Computed values

Within hybrid DFT (HSE06), Na4MgSi2Se6 (C2) is found to have a theoretical least direct gap of 3.77 eV. In experiments on Na4MgSi2Se6 (C2), the band gap is 2.85 eV (monoclinic).
Within r2SCAN+D3, HfNI (Pmmn) is found to have a volume of 23.8 Å³ per atom.
Within r2SCAN+U, Ni8O9 (C2/m) is found to have a density of 6.32 g/cm³ and a states at Fermi level of 0.182 per eV per atom.
NBrCl4 (R3m) was studied in optB86b-vdW, where its density equals 2.61 g/cm³ and its energy above competing phases equals 316 meV/atom.
MgBe2N2 (P-3m1) was studied in the RPA on formation and cohesion (on PBEsol's orbitals), where its formation energy by the RPA equals -1.18 eV per atom and its cohesive energy by the RPA equals 4.66 eV per atom.
CoMnSiO4 (Cc) was studied in r2SCAN+U, where its formation energy equals -2.29 eV per atom.
Within r2SCAN+U, MnO2 (Cmmm) (remark: the magnetic order is undecided) is found to have a largest atomic moment of 2.73 μB, a magnetisation of 0.05 T, a size of the spin polarisation at Fermi level of 100 % and a lead of parallel spins over the best other order of -6 meV per magnetic atom. In the lab, MnO2 (rutile, P42/mnm) shows an ordered moment of 2.34 μB (for Mn, neutron scattering).
Cs2AgBiCl6 double perovskite (Fm-3m) was studied in r2SCANh, where its net magnetic moment equals 0.00 μB per atom.
Sc2AlGe2 (P4/mbm) was studied in DFT-PBE, where its net magnetic moment equals 0.00 μB per atom.
SrCa3S4 (C2/m) was studied in HSEsol, where its volume equals 23.5 Å³ per atom.
Sm2SnS5 (Pbam) was studied in DFT (r2SCAN), where its density equals 5.56 g/cm³ and its energy above competing phases equals -8 meV/atom.
Within DFT (r2SCAN), Ac2ZnHfO6 (I4/m) is found to have a net magnetic moment of 0.00 μB per atom.